Q: What does GGA-PBEsol give for Ba2SrTi3O9 [P-3m1]?
A: The CBM effective mass is 0.56 m₀.

Task: estimate the r²SCAN result for a neutral vacancy on the oxygen sublattice (V_O) (site 5 of 5) in LaAs3O9 [C2221] (26 atoms per supercell).
Answer: calculated largest eigenvalue gap in the neighborhood of the Fermi level 3.431 eV and calculated energy separation between the highest filled and lowest empty states 3.431 eV

Task: estimate the r2SCAN+rVV10 result for GeBi2Se2Te2 [R3m] (remark: doubtful: it includes the strain energy of another functional's geometry).
Answer: E_form -0.3 eV atom⁻¹

Q: What does DFT-LDA give for Ba [Im-3m]?
A: The cell volume per atom is 54 A^3/atom.
As measured, Ba (Im-3m) has a volume of 62.50 Å³/atom (5 K, diffraction).

Task: estimate the SevenNet-0+D3(BJ) (machine-learned potential) result for a neutral scandium self-interstitial (Sc_i) in ScInO3 [P63/mmc] (30 atoms per supercell, pure elements as reference).
Answer: E_f -0.4 eV

Task: estimate the GGA-PBEsol result for a substitutional fluorine impurity at the oxygen site (F_O) (site 4 of 4) in Re3MoO12 [P4/mmm] (substituted fraction x = 1/24).
Answer: near-Fermi-level density of states (DOS, window half-width ≈ 0.4 eV) 0.226 states/eV per atom

Q: What does GGA-PBE give for a neutral vacancy on the nitrogen sublattice (V_N) in gamma-Si3N4 (N-rich limit, 28-atom supercell)?
A: The E_f is 4.9 eV.

Q: What does GGA-PBEsol give for a neutral vacancy on the silicon sublattice (V_Si) (site 1 of 5) in ordered Si2.5Ge0.5N4 [Pm] (28 atoms per supercell)?
A: The average outward displacement of the defect's nearest neighbors is 0.074 Å and the maximum host-atom displacement Δr_max is 0.163 Å.